DFT-r2SCAN run on Sr3RuO5 (C2/c) finished: V/N = 14.7 Å³/atom
r2SCAN+rVV10 run on orthorhombic ZnBe2Se3 (Cmc2_1, #36) finished: V/N = 18.7 Å³/atom
DFT-PBEsol run on B2 NiAl (Pm-3m) finished: V/N = 11.7 Å³/atom; vs expt.: volume 11.96 Å³/atom (diffraction)
r2SCAN+rVV10 run on cubic HfCo2Bi (Fm-3m, #225) finished: V/N = 16.2 Å³/atom
r2SCAN+rVV10 run on monoclinic Sr2Mg3HgBi4 (C2/m, #12) finished: V/N = 31.7 Å³/atom
r2SCANh run on marcasite NaO2 finished: V/N = 13.1 Å³/atom; vs expt.: volume 13.53 Å³/atom (diffraction)
DFT-r2SCAN run on Ba2(C2O4)(O2) (C2/m) finished: V/N = 16.3 Å³/atom; vs expt.: Ba2(C2O4)(O2) (Pnma): volume 15.23 Å³/atom (298 K, diffraction)
DFT-r2SCAN run on monoclinic NaAgSiF6 (P2_1/c, #14) finished: V/N = 12.5 Å³/atom
r2SCANh run on PdTiO4 (Pmn21) finished: V/N = 10.3 Å³/atom
r2SCAN+rVV10 run on triclinic HgReO3 (P-1, #2) finished: V/N = 13.7 Å³/atom
DFT-r2SCAN run on Mo4B (Cmcm) finished: V/N = 13.8 Å³/atom
DFT-r2SCAN run on monoclinic Ni5Mn4Al6Ge3O24 (C2/m, #12) finished: V/N = 10.0 Å³/atom
DFT-PBEsol run on hexagonal MnFeC (P6_3mc, #186) finished: V/N = 8.5 Å³/atom
r2SCAN+rVV10 run on tetragonal Li2Ba4ScOsO6F6 (I4/mmm, #139) finished: V/N = 13.2 Å³/atom
DFT-r2SCAN run on monoclinic ZnScO2 (P2_1/c, #14) finished: V/N = 12.5 Å³/atom
r2SCAN+rVV10 run on trigonal GaCrMoTe4 (P3, #143) finished: V/N = 27.0 Å³/atom
DFT-r2SCAN run on ZnInHfN3 (P3m1) finished: V/N = 13.2 Å³/atom
DFT-r2SCAN run on monoclinic AgCuAl2S4 (Pc, #7) finished: V/N = 19.8 Å³/atom
DFT-r2SCAN run on rhombohedral RbNbO3 (R3m, #160) finished: V/N = 13.7 Å³/atom; vs expt.: RbNbO3 (P-1): volume 17.27 Å³/atom (diffraction)
r2SCAN+rVV10 run on monoclinic Ti2MoAs5 (C2/m, #12) finished: V/N = 16.9 Å³/atom
r2SCAN+rVV10 run on Y4Be4(BO4)[B3O8(OH)2](OH)6 (P1) finished: V/N = 8.1 Å³/atom
DFT-r2SCAN run on CsLiFeCrV2O9 (P21/m) finished: V/N = 14.7 Å³/atom
r2SCAN+U run on MnScTiO5 (Pbam) finished: V/N = 10.9 Å³/atom
DFT-r2SCAN run on monoclinic Al2Hf3N5 (C2/m, #12) finished: V/N = 10.4 Å³/atom